DFT results

According to HSE06, Bi₄O₅F₂ [P-1] has a theoretical Eg^dir of 3.80 eV, a theoretical band gap in the presence of spin-orbit coupling of 3.06 eV and a theoretical Eg^dir (with SOC) of 3.30 eV.
According to HSE06, Cs2RbAsCl6 [Fm-3m] has a theoretical Eg^dir of 4.28 eV and a theoretical band gap in the presence of spin-orbit coupling of 4.24 eV.
According to HSE06, GdMnON [P4/nmm] has a theoretical Eg^dir of 0.44 eV.
According to HSE06, LaAsO₃ [R3m] has a theoretical Eg^dir of 5.50 eV and a theoretical band gap in the presence of spin-orbit coupling of 5.31 eV.
According to GW (G0W0@HSE06), LaZnSbO [P4/nmm] has a theoretical Eg^dir of 0.89 eV, a QP weight at the VBM of 0.80 and a Z_CBM of 0.80.
According to HSE06, Ca₂NiSbO₆ [P2₁/m] has a theoretical Eg^dir of 0.99 eV.
At the HSE06 level, MnHCl₃ [P-1] shows a theoretical Eg^dir of 4.72 eV.
At the HSE06 level, C₇H₆BrN₃O [P-1] shows a theoretical Eg^dir of 3.91 eV and a theoretical band gap in the presence of spin-orbit coupling of 3.85 eV.
According to HSE06, CuInHfS₃ [P2₁/m] has a theoretical Eg^dir of 1.35 eV, a theoretical band gap in the presence of spin-orbit coupling of 1.34 eV and a theoretical Eg^dir (with SOC) of 1.35 eV.
According to HSE06, AgCr₃O₈ [C2/m] has a theoretical Eg^dir of 2.39 eV.
At the HSE06 level, AgVS₂ [P6₃/mmc] shows a theoretical Eg^dir of 0.15 eV.
According to r2SCAN+rVV10, La2S3 [R-3c] has a theoretical Eg^dir of 3.10 eV. In the lab, La2S3 (γ, Th3P4-defect structure, I-43d) shows an optical gap of 2.8 eV.
According to r²SCAN, BaRuZnH₆ [P312] has a theoretical Eg^dir of 1.32 eV.
At the HSE06 level, Ag₂Mo₂O₇ [P-1] shows a theoretical Eg^dir of 3.12 eV and a theoretical band gap in the presence of spin-orbit coupling of 3.05 eV. Experimentally, it has a smallest direct gap of 2.71 eV (diffuse reflectance) and a band gap of 2.63 eV (diffuse reflectance).
At the HSE06 level, NaCo₂CrF₈ [Cmmm] shows a theoretical Eg^dir of 4.13 eV.
At the HSE06 level, PbPdP₂O₇ [Pnma] shows a theoretical Eg^dir of 2.55 eV, a theoretical band gap in the presence of spin-orbit coupling of 2.52 eV and a theoretical Eg^dir (with SOC) of 2.53 eV.
According to HSE06, Ag2C2O5 [P1] has a theoretical Eg^dir of 3.63 eV and a theoretical band gap in the presence of spin-orbit coupling of 3.56 eV.
At the HSE06 level, AgMn₂Cl₈ [P-1] shows a theoretical Eg^dir of 1.47 eV.
At the r2SCAN+rVV10 level, CsNaTiSe3 [Cmcm] shows a theoretical Eg^dir of 1.27 eV.
According to HSE06, BiP₄O₁₂ [C2/c] has a theoretical Eg^dir of 1.28 eV and a theoretical band gap in the presence of spin-orbit coupling of 0.75 eV.
At the HSE06 level, SiP₂O₇ [P2₁/c] shows a theoretical Eg^dir of 7.50 eV and a theoretical band gap in the presence of spin-orbit coupling of 7.50 eV.
According to HSE06, NaLiY₂Te₄ [P2/m] has a theoretical Eg^dir of 1.73 eV, a theoretical band gap in the presence of spin-orbit coupling of 1.41 eV and a theoretical Eg^dir (with SOC) of 1.41 eV.
At the HSE06 level, Sr₂BiIn₃O₈ [R3m] shows a theoretical Eg^dir of 3.52 eV, a theoretical band gap in the presence of spin-orbit coupling of 3.24 eV and a theoretical Eg^dir (with SOC) of 3.24 eV.
According to r2SCAN+rVV10, WCl6 [R-3] has a theoretical Eg^dir of 1.89 eV and a theoretical band gap in the presence of spin-orbit coupling of 1.78 eV.
According to HSE06, C₁₄H₁₂BF₂NO₂ [Cc] has a theoretical Eg^dir of 2.93 eV and a theoretical band gap in the presence of spin-orbit coupling of 2.93 eV.
According to HSE06, Sr₂Ti₁₃O₂₂ [C2] has a theoretical Eg^dir of 1.67 eV.
At the r²SCAN level, KTlSiF₆ [P312] shows a theoretical Eg^dir of 5.86 eV and a theoretical band gap in the presence of spin-orbit coupling of 5.51 eV.
According to HSE06, BaPr2Ti3O10 [Cmcm] (remark: 4f levels left out) has a theoretical Eg^dir of 3.68 eV.
According to GW (G0W0@r2SCAN), β-NiC₂O₄ has a theoretical Eg^dir of 5.39 eV, a theoretical band gap in the presence of spin-orbit coupling of 5.34 eV, a QP weight at the VBM of 0.71 and a Z_CBM of 0.78.
According to HSE06, Ba₂TbSbO₆ [Fm-3m] (remark: 4f levels left out) has a theoretical Eg^dir of 5.66 eV, a theoretical band gap in the presence of spin-orbit coupling of 5.65 eV and a theoretical Eg^dir (with SOC) of 5.65 eV.
At the HSE06 level, In₅Se₅Cl [P2₁/m] shows a theoretical Eg^dir of 1.47 eV and a theoretical band gap in the presence of spin-orbit coupling of 1.39 eV.
At the r²SCAN level, RaGeN₂ [Cmce] shows a theoretical Eg^dir of 2.46 eV and a theoretical band gap in the presence of spin-orbit coupling of 2.44 eV.